When tetragonal Cu1 In1 Mn2 S4 (I-42m, no. 121) (at the lattice parameters of CuMn₂InSe₄) is calculated with HSE06 hybrid DFT, the total magnetic moment per atom is 0.00 μB/atom.

When trigonal Hg1 Mn3 Se2 Te2 (P3m1, no. 156) is calculated with AM05 (remark: not the ground state), the total magnetic moment per atom is 1.86 μB/atom.

We ran HSEsol on hexagonal Ga1 Ni1 O3 (P6₃/mmc, no. 194) (+1% equibiaxial strain in (11-20), other strain components zero) and found that its total magnetic moment per atom is 0.20 μB/atom.

We ran SOGGA on tetragonal Mg1 Ni1 O2 (P4/mmm, no. 123) and found that its total magnetic moment per atom is 0.02 μB/atom.

We ran HSE06 hybrid DFT on tetragonal Co1 Ga2 Se4 (I-42m, no. 121) (under biaxial strain of -0.75% in the (001) plane) and found that its total magnetic moment per atom is 0.00 μB/atom.

When monoclinic Co1 Fe2 Ge1 (C2/m, no. 12) is calculated with HSE12s, the total magnetic moment per atom is 2.09 μB/atom. Measurements on Co1 Fe2 Ge1 (F-43m) find a saturation moment per atom of 1.35 μB (polycrystal, 5 K, SQUID magnetometry at 5 T).

We ran LDA (VWN) on Fe3Si (Fm-3m) (-2.4% uniaxial strain along [001]) and found that its total magnetic moment per atom is 1.21 μB/atom. When unstrained Fe3Si (D0_3, Fm-3m) is measured, the saturation moment per atom is 1.27 μB (6.5 K, bulk, prepared at 800 C).

When orthorhombic Co6 Pb2 Sn1 Zn3 (Immm, no. 71) is calculated with r2SCAN meta-GGA, the total magnetic moment per atom is 0.36 μB/atom.

When cubic Mn3 Pt1 (Pm-3m, no. 221) (+3% equibiaxial strain in (110), other strain components zero) is calculated with PBEsol+SOC (remark: doubtful), the total magnetic moment per atom is 0.53 μB/atom.

When tetragonal Mn1 Ni1 (P4/mmm, no. 123) (at the lattice parameters of MnCu) is calculated with optB88-vdW, the total magnetic moment per atom is 0.00 μB/atom.

We ran r2SCAN meta-GGA on EuSrSb2As2 (Pm) and found that its total magnetic moment per atom is 1.12 μB/atom.

When TiAg (Pm-3m) is calculated with TPSS, the total magnetic moment per atom is 0.51 μB/atom.

When Ba2FeO3 (Immm) is calculated with DFT-LDA, the total magnetic moment per atom is 0.49 μB/atom.

When RuCo2Ga (Fm-3m) is calculated with DFT-LDA, the total magnetic moment per atom is 0.88 μB/atom.

We ran HISS on tetragonal Fe1 Mn2 Zn1 (P4/mmm, no. 123) (remark: doubtful: it relaxed to a cell whose proportions differ from the given one's by over 8%) and found that its total magnetic moment per atom is 2.72 μB/atom.

We ran GGA-PBEsol on orthorhombic Co1 Ni5 (Cmmm, no. 65) and found that its total magnetic moment per atom is 0.81 μB/atom.

We ran GAM on triclinic Ba1 Ni1 O2 S2 Sr2 (P1, no. 1) and found that its total magnetic moment per atom is 0.25 μB/atom.

When monoclinic Fe1 Rb1 Se2 (C2/c, no. 15) (under biaxial strain of -0.8% in the (010) plane) is calculated with r2SCAN meta-GGA, the total magnetic moment per atom is 0.00 μB/atom.

We ran mBJ on tetragonal Ag1 In1 Mn2 Te4 (I-42m, no. 121) and found that its total magnetic moment per atom is 0.00 μB/atom.

When L12-ordered CrPt₃ is calculated with HSEsol, the total magnetic moment per atom is 0.81 μB/atom. Experimentally, CrPt3 (Pm-3m) has a saturation moment per atom of 0.545 μB (Cu3Au type, 0 K, ordered state).

When tetragonal Co1 Fe2 Mn2 Ni1 (P4mm, no. 99) is calculated with r2SCAN meta-GGA, the total magnetic moment per atom is 2.60 μB/atom.

We ran GGA-PBEsol on ZrTaFeAl3 (R3m) and found that its total magnetic moment per atom is 0.31 μB/atom.

We ran HSE06 hybrid DFT on orthorhombic Co4 Ni1 (Immm, no. 71) (under biaxial strain of -1.2% in the (100) plane) and found that its total magnetic moment per atom is 1.80 μB/atom.

We ran r2SCAN+rVV10 on cubic Cu7 V1 (Fm-3m, no. 225) and found that its total magnetic moment per atom is 0.38 μB/atom.